{"compound": "BaSnZr2O6", "space_group": "P4/mmm", "system": "at 8 GPa", "method": "rev-vdW-DF2", "calculated lowest direct bandgap [eV]": 3.209}
{"compound": "InBP2", "space_group": "P-4m2, #115", "system": "+4.5% biaxial strain in (001), no Poisson relaxation", "method": "DFT-r2SCAN", "calculated lowest direct bandgap [eV]": 0.219}
{"compound": "α-quartz silicon dioxide", "space_group": "P3_221, #154", "system": "(0001)-plane biaxial strain: +3.6%", "method": "DFT-PBE", "calculated lowest direct bandgap [eV]": 6.438, "expt.": "unstrained SiO2 (P42/mnm): optical gap = 8.75 eV (single crystal, 290 K, optical absorption threshold)"}
{"compound": "YInAlN3", "space_group": "P3m1, #156", "method": "LDA (VWN)", "calculated lowest direct bandgap [eV]": 1.872}
{"compound": "Ag3CuI4", "space_group": "P-43m", "method": "HSE03", "calculated lowest direct bandgap [eV]": 2.222}
{"compound": "NaBiO2", "space_group": "P4mm, #99", "method": "DFT-HSE06", "calculated lowest direct bandgap [eV]": 2.147}
{"compound": "InAl2P3", "space_group": "I-4m2, #119", "method": "HSE06@PBE", "calculated lowest direct bandgap [eV]": 2.524}
{"compound": "ordered Ga1.5Al0.5O3", "space_group": "R3, #146", "method": "GW (G0W0@PBE)", "calculated lowest direct bandgap [eV]": 5.543, "expt.": "Ga1.5Al0.5O3 (alloy, monoclinic beta, C2/m): band gap = 5.15 eV (film, XPS energy loss onset)"}